Calculated properties

HISS gives SiO2 (space group P21/c) (-2.4% biaxial strain in the (001) plane) a theoretical smallest direct gap of 8.673 eV. Measurements on unstrained SiO2 (P42/mnm) find an optical gap of 8.75 eV (single crystal, 290 K, optical absorption threshold).
HISS predicts that CdHg4SSe4 (space group #119) has a theoretical smallest direct gap of 0.584 eV.
HSE06 hybrid DFT predicts that CuCdGaS3 (space group Cm) has a theoretical smallest direct gap of 1.449 eV.
r²SCAN-L gives AgCuGa2O4 (space group #187) a theoretical smallest direct gap of 1.197 eV.
AM05 predicts that PtNi3O6 (space group #146) (+3% (0001) biaxial strain) (remark: doubtful: the gap is so narrow that the bands may be crossed or inverted) has a theoretical smallest direct gap of 0.314 eV.
HSE06 hybrid DFT gives stannite-type CuMn2InSe4 (-0.75% (001) biaxial strain) a theoretical smallest direct gap of 1.914 eV, a largest spin moment on one atom of 4.507 μB, an energy relative to the unstrained cell of 0.453 meV/atom and a mean in-plane stress, positive in tension of -0.397 GPa.
DFT-LDA gives HgSc4As4Se (space group #160) a theoretical smallest direct gap of 1.304 eV.
B3LYP predicts that LiGaS2 (space group #115) has a theoretical smallest direct gap of 3.734 eV. When LiGaS2 (Pna21) is measured, the band gap is 4.15 eV.
rVV10 gives GeAs2STe3 (space group #160) (remark: doubtful: the gap is so narrow that the bands may be crossed or inverted) a theoretical smallest direct gap of 0.107 eV.
HSE06 hybrid DFT predicts that CaGeO3 perovskite (space group Pnma) (-2.25% biaxial strain in the (100) plane) has a theoretical smallest direct gap of 4.431 eV.
MS-B86bl gives Hf3PtSe8 (space group P-3m1) (+0.8% biaxial strain in the (0001) plane) a theoretical smallest direct gap of 1.104 eV.
r2SCAN meta-GGA gives Pb7S5SeTe (space group #160) a theoretical smallest direct gap of 0.697 eV.
HSE06 hybrid DFT gives ordered In0.75Al0.25Sb (space group #215) a theoretical smallest direct gap of 0.783 eV.
TPSSh predicts that KHBr2 (space group #166) (uniaxial [1-100] strain of -3.6%) has a theoretical smallest direct gap of 5.604 eV.
DFT-LDA predicts that calcite (CaCO3) (P = 16 GPa) has a theoretical smallest direct gap of 5.201 eV.
B1WC predicts that MgCdZn2S4 (space group #160) (uniaxial ε_[11-20] = -3.6%, ε⊥ = 0) has a theoretical smallest direct gap of 2.635 eV.
r2SCAN meta-GGA gives Sr4GeS5 (space group I4) a theoretical smallest direct gap of 3.072 eV.
SCAN+rVV10 gives Cs2MgI2Cl2 (space group #139) a theoretical smallest direct gap of 4.051 eV.
GW (G₀W₀@HSE06) predicts that Sn3SSe5 (space group R3) (+3.6% shear strain between [1-100] and [11-20]) has a theoretical smallest direct gap of 1.651 eV. Measurements on unstrained Sn3SSe5 (alloy, P-3m1) find an optical gap of 1.41 eV (300 K, piezoreflectance).
PBEsol+D3(BJ) gives ZnS (space group #156) (-1.5% (10-10) biaxial strain) a theoretical smallest direct gap of 1.998 eV. Measurements on unstrained ZnS (zincblende, F-43m) find a band gap of 3.8 eV (direct).
PBEsol+D3 predicts that CsKBrI (space group #160) (uniaxial [0001] strain of +2%) has a theoretical smallest direct gap of 3.937 eV.
DSH gives BeHgZnTe3 (space group Imm2) a theoretical smallest direct gap of 1.894 eV.
DFT (PBEsol) predicts that CsSrH2F (space group #123) (P = 1 GPa) has a theoretical smallest direct gap of 2.381 eV.
TASK predicts that Mg3BN3 (space group #194) (-1% (0001) biaxial strain) has a theoretical smallest direct gap of 3.084 eV.